formula & space group & case & method & result & lab value \\
\hline
TaWIr$_{10}$ & C2/m & - & HSE & D(E) averaged from about 0.4 eV below to about 0.4 eV above E$_{F}$ 0.441 states/eV per atom & - \\
antiperovskite Cr$_{3}$PtN & - & - & r2SCAN+rVV10 & D(E) averaged from about 0.4 eV below to about 0.4 eV above E$_{F}$ 1.234 states/eV per atom & - \\
ZrTi$_{2}$CuIn$_{2}$ & I4/mmm & - & r2SCAN+SOC & D(E) averaged from about 0.4 eV below to about 0.4 eV above E$_{F}$ 0.885 states/eV per atom & - \\
V$_{3}$CrW$_{2}$ & Amm2 & - & GGA-PBEsol & D(E) averaged from about 0.4 eV below to about 0.4 eV above E$_{F}$ 0.908 states/eV per atom; Voigt–Reuss–Hill shear modulus 67.60 GPa; E$_{VRH}$ 186.1 GPa; maximum zone-centre phonon frequency ω$_{max}$ of the modelled cell 311.3 cm-1; mixing energy relative to V$_{2}$W and Cr$_{2}$W in the I4/mmm structure -34.20 meV per atom; VRH Poisson's ratio 0.376 & - \\
hexagonal vanadium diboride & - & - & WC & D(E) averaged from about 0.4 eV below to about 0.4 eV above E$_{F}$ 0.398 states/eV per atom & - \\
WNbS$_{2}$TeSe & Pm & - & vdW-DF-cx & D(E) averaged from about 0.4 eV below to about 0.4 eV above E$_{F}$ 0.408 states/eV per atom & - \\
MnAg$_{2}$AuS$_{4}$ & I$\bar{4}$2m & - & GGA-PBEsol & D(E) averaged from about 0.4 eV below to about 0.4 eV above E$_{F}$ 0.440 states/eV per atom; spin polarization near the Fermi level 44.07 %; maximum zone-centre phonon frequency ω$_{max}$ of the modelled cell 400.6 cm-1; largest atomic spin magnetic moment 1.973 μB & - \\
Ga4AlInN4SbP & Cm & - & r²SCAN & D(E) averaged from about 0.4 eV below to about 0.4 eV above E$_{F}$ 0.192 states/eV per atom; maximum zone-centre phonon frequency ω$_{max}$ of the modelled cell 645.5 cm-1 & - \\
Al$_{5}$B$_{2}$P$_{2}$Sb$_{5}$ & R3m & on the lattice of Al5B2P2As5 & LDA & D(E) averaged from about 0.4 eV below to about 0.4 eV above E$_{F}$ 0.126 states/eV per atom & - \\
Ga$_{2}$PN & P4/mmm & - & r2SCAN+rVV10 & D(E) averaged from about 0.4 eV below to about 0.4 eV above E$_{F}$ 0.355 states/eV per atom & - \\
zirconium monoboride & Cmcm & - & r²SCAN & D(E) averaged from about 0.4 eV below to about 0.4 eV above E$_{F}$ 0.617 states/eV per atom; maximum zone-centre phonon frequency ω$_{max}$ of the modelled cell 608.1 cm-1 & - \\
Hf$_{3}$Sn & Pm$\bar{3}$n & - & mBEEF & D(E) averaged from about 0.4 eV below to about 0.4 eV above E$_{F}$ 1.064 states/eV per atom & - \\
Ga$_{5}$AlN$_{4}$P$_{2}$ & P3m1 & - & r²SCAN & D(E) averaged from about 0.4 eV below to about 0.4 eV above E$_{F}$ 0.049 states/eV per atom & - \\
VHfTaC$_{3}$ & P$\bar{3}$m1 & - & HSE & D(E) averaged from about 0.4 eV below to about 0.4 eV above E$_{F}$ 0.233 states/eV per atom & - \\
Ru$_{2}$Ni$_{3}$ & C2/m & - & PBEsol+SOC & D(E) averaged from about 0.4 eV below to about 0.4 eV above E$_{F}$ 1.516 states/eV per atom; largest atomic spin magnetic moment 0.483 μB; maximum absolute m$_{orb}$ over all atomic sites 0.043 μB & - \\
La$_{3}$Zn$_{3}$SiGe$_{2}$ & R32 & - & GGA-PBEsol & D(E) averaged from about 0.4 eV below to about 0.4 eV above E$_{F}$ 0.656 states/eV per atom; Voigt–Reuss–Hill shear modulus 59.67 GPa; E$_{VRH}$ 143.2 GPa; maximum zone-centre phonon frequency ω$_{max}$ of the modelled cell 325.1 cm-1; mixing energy relative to LaZnSi and LaZnGe in the P$\bar{6}$m2 structure -0.590 meV per atom; VRH Poisson's ratio 0.200 & - \\
Ca$_{3}$In$_{6}$Bi$_{2}$Sb & C2/m & - & LDA & D(E) averaged from about 0.4 eV below to about 0.4 eV above E$_{F}$ 0.427 states/eV per atom; mixing energy relative to CaIn$_{2}$Bi and CaIn$_{2}$Sb in the P4/mmm structure 0.507 meV per atom & - \\
Ni$_{6}$In$_{5}$Sn & R32 & +1.5% shear strain between [0001] and [1-100] & r²SCAN & D(E) averaged from about 0.4 eV below to about 0.4 eV above E$_{F}$ 0.507 states/eV per atom; strain energy 0.582 meV per atom; tangential stress 0.714 GPa & - \\
CrAu$_{4}$ & C2/m & +1.5% biaxial strain in the (001) plane & vdW-DF-C09 & D(E) averaged from about 0.4 eV below to about 0.4 eV above E$_{F}$ 0.447 states/eV per atom; largest atomic spin magnetic moment 3.548 μB & unstrained CrAu4 (Au4X structure, I4/m): ordered moment = 3.2 μB (for Cr, literature magnetic measurement) \\
LaScPt2Zn & F222 & - & OFR2 & D(E) averaged from about 0.4 eV below to about 0.4 eV above E$_{F}$ 0.681 states/eV per atom & - \\
WAlSe4 & Cmmm & - & GGA-PBEsol & D(E) averaged from about 0.4 eV below to about 0.4 eV above E$_{F}$ 0.619 states/eV per atom; maximum zone-centre phonon frequency ω$_{max}$ of the modelled cell 351.8 cm-1 & - \\
CaPb3 & Pm-3m & - & GGA-PBEsol & D(E) averaged from about 0.4 eV below to about 0.4 eV above E$_{F}$ 0.432 states/eV per atom; maximum zone-centre phonon frequency ω$_{max}$ of the modelled cell 157.0 cm-1 & - \\
Fe$_{2}$Pd$_{3}$Ag & P4/mmm & - & v2-sregTM & D(E) averaged from about 0.4 eV below to about 0.4 eV above E$_{F}$ 0.735 states/eV per atom; spin polarization near the Fermi level -58.79 %; largest atomic spin magnetic moment 3.085 μB & - \\
Fe6Pt4NiPd & I4/mmm & - & PBEsol+SOC & D(E) averaged from about 0.4 eV below to about 0.4 eV above E$_{F}$ 0.832 states/eV per atom; largest atomic spin magnetic moment 2.882 μB; maximum absolute m$_{orb}$ over all atomic sites 0.067 μB & - \\